compound  space group  system  method  remark  result  experiment
Cd1 Pb1 Se1 Te1  R3m  neutral antisite selenium on the lead sublattice, 28-site supercell  SCAN0  -  theoretical widest band gap in the vicinity of the Fermi level 2.669 eV; theoretical E_LUMO − E_HOMO 2.669 eV  -
Nb3 O6 Zr1  R-3  titanium incorporated on the niobium sublattice, 1-in-12 replacement  r²SCAN  -  theoretical widest band gap in the vicinity of the Fermi level 0.533 eV; theoretical E_LUMO − E_HOMO 0.533 eV  -
spinel ZnGa2O4  -  hafnium incorporated on the zinc sublattice, 12.5% Hf doping  DSH  -  theoretical widest band gap in the vicinity of the Fermi level 4.299 eV; theoretical E_LUMO − E_HOMO 0.000 eV  -
Hf5 S8 Se2  P3m1  -  M08-HX  -  theoretical widest band gap in the vicinity of the Fermi level 3.802 eV; theoretical E_LUMO − E_HOMO 3.802 eV  HfS1.6Se0.4 (alloy, P-3m1): band gap 1.73 eV (300 K, optical absorption edge)
Mg2 Pb5 S5 Se2  Cm  neutral antisite selenium on the lead sublattice (site 5 of 5), 42-site supercell  HSE  -  theoretical widest band gap in the vicinity of the Fermi level 0.801 eV; theoretical E_LUMO − E_HOMO 0.801 eV  -
Hf2 O11 Pb4 Se1 Ti2  P1  near configuration  r2SCAN+rVV10  -  theoretical widest band gap in the vicinity of the Fermi level 2.211 eV; theoretical E_LUMO − E_HOMO 2.211 eV  -
F6 K2 Zr1  C2/c  bromine incorporated on the fluorine sublattice (5-fold site), 1-in-24 replacement  revM06  -  theoretical widest band gap in the vicinity of the Fermi level 7.891 eV; theoretical E_LUMO − E_HOMO 7.891 eV  -
InAl3As3Sb  P3m1  neutral Sb-on-As antisite (next to 4 Al), 32-atom cell  HSE03  -  theoretical widest band gap in the vicinity of the Fermi level 1.007 eV; theoretical E_LUMO − E_HOMO 1.007 eV  -
Cs1 S2 Sc1  R-3m  -  r²SCAN  -  theoretical widest band gap in the vicinity of the Fermi level 2.003 eV; theoretical E_LUMO − E_HOMO 2.003 eV  -
Be1 Mg1 P4 Si2  I-4  antimony incorporated on the silicon sublattice (site 2 of 2), 1-in-10 replacement  HSE  -  theoretical widest band gap in the vicinity of the Fermi level 1.354 eV; theoretical E_LUMO − E_HOMO 0.182 eV; net μ_spin per cell 1 Bohr magnetons; maximum site-projected spin moment 0.101 Bohr magnetons  -
Al4CO4  Cmc21  Ge substituting for C, 1 in 6  HSE  -  theoretical widest band gap in the vicinity of the Fermi level 3.833 eV; theoretical E_LUMO − E_HOMO 3.833 eV  -
γ-Mg2GeO4  -  silver incorporated on the magnesium sublattice, 1-in-16 replacement  HSE  -  theoretical widest band gap in the vicinity of the Fermi level 2.404 eV; theoretical E_LUMO − E_HOMO 0.995 eV; net μ_spin per cell 1 Bohr magnetons; maximum site-projected spin moment 0.484 Bohr magnetons  Mg2GeO4 (spinel, Fd-3m): optical gap 5.1 eV (film, spectroscopic ellipsometry)
chalcopyrite ZnSnP2  I-42d  Rh substituting for Zn, 1 in 10  HSE  -  theoretical widest band gap in the vicinity of the Fermi level 0.494 eV; theoretical E_LUMO − E_HOMO 0.000 eV  undoped ZnSnP2 (chalcopyrite, I-42d): band gap 1.64 eV (photoelectrochemical measurement)
fergusonite LaNbO4  -  arsenic incorporated on the niobium sublattice, 1-in-4 replacement  HSE  -  theoretical widest band gap in the vicinity of the Fermi level 5.927 eV; theoretical E_LUMO − E_HOMO 5.927 eV  undoped LaNbO4 (monoclinic fergusonite, C2/c): band gap 4.35 eV (powder, UV-vis diffuse reflectance)
Cd2 S5 Zn3  Cm  antimony incorporated on the sulfur sublattice (next to 4 Zn), 1-in-15 replacement  GGA-PBEsol  doubtful  theoretical widest band gap in the vicinity of the Fermi level 0.788 eV  -
Zn2Si3O8  C2/m  H substituting for O (site 1 of 4), 1 in 24  vdW-DF-cx  -  theoretical widest band gap in the vicinity of the Fermi level 2.283 eV; theoretical E_LUMO − E_HOMO 0.543 eV  -
S7 Se1 Sn2 Zr2  Pm  neutral sulfur vacancy (site 5 of 5), 24-site supercell  r2SCAN+D3(BJ)  -  theoretical widest band gap in the vicinity of the Fermi level 0.732 eV; theoretical E_LUMO − E_HOMO 0.732 eV  -
O8 Sr2 Zr3  C2/m  -  r²SCAN  -  theoretical widest band gap in the vicinity of the Fermi level 4.434 eV; theoretical E_LUMO − E_HOMO 4.434 eV  -
Cd2 Mg1 Se1 Te2  Cm  neutral tellurium vacancy (site 2 of 4), 36-site supercell  HSE  -  theoretical widest band gap in the vicinity of the Fermi level 2.055 eV; theoretical E_LUMO − E_HOMO 2.055 eV  -
N2 Sc1 Y1  Pmm2  neutral scandium vacancy (site 2 of 4), 32-site supercell  mBEEF  doubtful: the moment doesn't fit the electron count, so bands are partly filled on this k-mesh  theoretical widest band gap in the vicinity of the Fermi level 0.620 eV; theoretical E_LUMO − E_HOMO 0.000 eV  -
delafossite AgAlO2  R-3m  yttrium incorporated on the silver sublattice, 1-in-7 replacement  HSE  -  theoretical widest band gap in the vicinity of the Fermi level 2.263 eV; theoretical E_LUMO − E_HOMO 0.430 eV  undoped AgAlO2 (R-3m): optical gap 3.6 eV (powder, diffuse reflectance)
Al2 As2 In1 P1  P3m1  neutral aluminum vacancy (site 3 of 4), 48-site supercell  GGA-PBEsol  -  theoretical widest band gap in the vicinity of the Fermi level 0.775 eV; theoretical E_LUMO − E_HOMO 0.000 eV  -
S6 Sn2 Te1  P-31m  -  HSE06+D3(BJ)  -  theoretical widest band gap in the vicinity of the Fermi level 1.396 eV; theoretical E_LUMO − E_HOMO 1.396 eV  -
Cu1 S2 Y1  P21/c  -  HSE  -  theoretical widest band gap in the vicinity of the Fermi level 2.337 eV; theoretical E_LUMO − E_HOMO 2.337 eV  -